- Sn3Se3S2Te (space group No. 8), using the W3Se3S2Te cell parameters: r²SCAN+D3(BJ) nearest-neighbor distance averaged over all atoms 2.531 angstrom, ⟨d_NN⟩ (Sn site, 6-fold coordination) 2.783 angstrom
- plutonium(III) oxysulfide (space group No. 164): HSE12s largest atomic spin magnetic moment 4.340 Bohr magnetons
- GaAu4Ca2Ge3 (space group No. 115), at 8 GPa: r²SCAN lattice parameter along the a axis 4.182 angstrom, c 10.77 angstrom, density 10.18 g cm⁻³, nearest-neighbor distance averaged over all atoms 2.630 angstrom, shortest Au–neighbor distance in the first coordination shell 2.426 angstrom, maximum distance from Au to its first-shell neighbors 2.563 angstrom
- Ag2YbLiSb2 (space group No. 164), ε_biax = -1.5% in the (0001) plane: r²SCAN (remark: doubtful) strain energy 3.731 meV/atom
- CuSrOF (space group No. 129): r²SCAN+D3(BJ) theoretical band-gap energy 0.29 eV
- Ag2Co3Mo2 (space group No. 160), using the Ti2Co3Ag2 cell parameters: r²SCAN nearest-neighbor distance averaged over all atoms 2.641 angstrom, ⟨d_NN⟩ (Mo site, 12-fold coordination) 2.733 angstrom
- SnAu3Cu2 (space group No. 65): r²SCAN θ_D from elastic constants 155.7 K
- In2YNaCl6 (space group No. 146): GGA-PBEsol volume per atom 28.5 Å³ per atom
- Pd2PtMn (space group No. 123): r²SCAN net magnetization 1.23 μ_B/atom
- TiHf3P4 (space group No. 187), P-6m2 ordering, 0% unlike pairs: TM (remark: doubtful: it includes the strain energy of another functional's geometry) E_f -1.32 eV/atom
- AuCu3-type Sn3Y: HSE12s theoretical band-gap energy 0.00 eV
- TiNb2HfO8 (space group No. 10): SCAN (remark: doubtful: it includes the strain energy of another functional's geometry) E_f -3.13 eV/atom
- CrAgTe2 (space group No. 8): r²SCAN (remark: not the ground state) lattice parameter along the a axis 7.013 angstrom, lattice constant b 4.081 angstrom, c 7.702 angstrom, density 6.572 g cm⁻³, nearest-neighbor distance averaged over all atoms 2.732 angstrom, conventional unit cell angle β 107.9 deg
- sodium hexachloropalladate(IV) (space group No. 148): vdW-DF-cx polycrystalline shear modulus in the Voigt-Reuss-Hill approximation 8.35 GPa, Young's modulus E in the Hill approximation 21.94 GPa, c11 35.77 GPa, c12 15.03 GPa, c13 14.44 GPa
- InMg2SrGe (space group No. 107): r²SCAN volume per atom 25.4 Å³ per atom
- chlorine (space group No. 64), at 1.5 GPa: PET-OMAD-S+D3(BJ) (machine-learned potential) (remark: doubtful: it relaxed to a cell whose proportions differ from the given one's by over 8%) lowest zone-centre optic mode frequency (negative when imaginary) 22.58 cm^-1
- Sn2CaSrO6 (space group No. 31): rigid-ion Morse (force field) (remark: without LO-TO splitting) highest-frequency Γ mode without LO–TO splitting 835 cm^-1
- ilmenite nickel titanate, at 4 GPa: HSE net magnetization 0.40 μ_B/atom; vs observed: NiTiO3 (R-3) at ambient pressure: saturation moment per atom = 0.446 μB (in a saturating field, 1.5 K, pulsed-field magnetisation)
- W2PbSnZn2O12 (space group No. 147), using the Zn2SnGeW2O12 cell parameters: HSE theoretical band-gap energy 3.16 eV
- VCo3 (space group P63/mmc), -3% biaxial strain in the (0001) plane: GGA-PBEsol (remark: doubtful: the average over energy may be far from the value at the Fermi level itself, and can even change the other way) N(E) within ~0.4 eV of E_F 0.958 states/eV per atom
- Cd2BaRb2S4 (space group No. 12): HSE density 3.885 g cm⁻³, nearest-neighbor distance averaged over all atoms 2.806 angstrom, lattice parameter along the a axis 16.92 angstrom, lattice constant b 4.343 angstrom, c 8.390 angstrom, conventional unit cell angle β 113.5 deg
- LaCuSi (space group P4/nmm): BEEF-vdW volume per atom 21.2 Å³ per atom; vs observed: LaCuSi (P63/mmc): volume = 21.41 Å³/atom (diffraction)
- Tl4Hg2SeS (space group No. 10): GGA-PBEsol K_0 21 GPa
- Cu2PdSc2 (space group No. 139): PET-MAD-S 1.6 (machine-learned potential) (remark: without LO-TO splitting) highest-frequency Γ mode without LO–TO splitting 251 cm^-1
- MnPt5 (space group Cmmm): GGA-PBEsol (remark: doubtful) magnetocrystalline anisotropy energy (positive for an easy axis) -0.067 meV/atom, uniaxial magnetocrystalline anisotropy constant K_u (positive for easy axis) -0.729 MJ/m³
- Na3PTe4 (space group No. 31): r²SCAN directionally averaged hole effective mass (harmonic mean) 0.697 m_e
- AlAu3O6 (space group P-1): DD-PBE0 theoretical minimum direct energy gap 2.248 eV
- SnPb4SeTe4 (space group No. 139): WC volume per atom 32.5 Å³ per atom
- InPd2Sr (space group No. 51): SevenNet-l3i5 (machine-learned potential) (remark: doubtful: it relaxed to a cell whose proportions differ from the given one's by over 8%; without LO-TO splitting) highest-frequency Γ mode without LO–TO splitting 180 cm^-1
- Sn4Co3 (space group No. 166): GGA-PBEsol c13 101.5 GPa, c33 170.2 GPa, c44 48.05 GPa, largest atomic spin magnetic moment 0.834 Bohr magnetons, polycrystalline Poisson's ratio ν (Hill average) 0.361, polycrystalline P-wave velocity 4.343 km s⁻¹
- Li2SOH2 (space group No. 6): r²SCAN theoretical band-gap energy 4.21 eV
- SnGa3Cu2Sc6 (space group No. 107): MACE-MPA-0 (machine-learned potential) E_f -0.49 eV/atom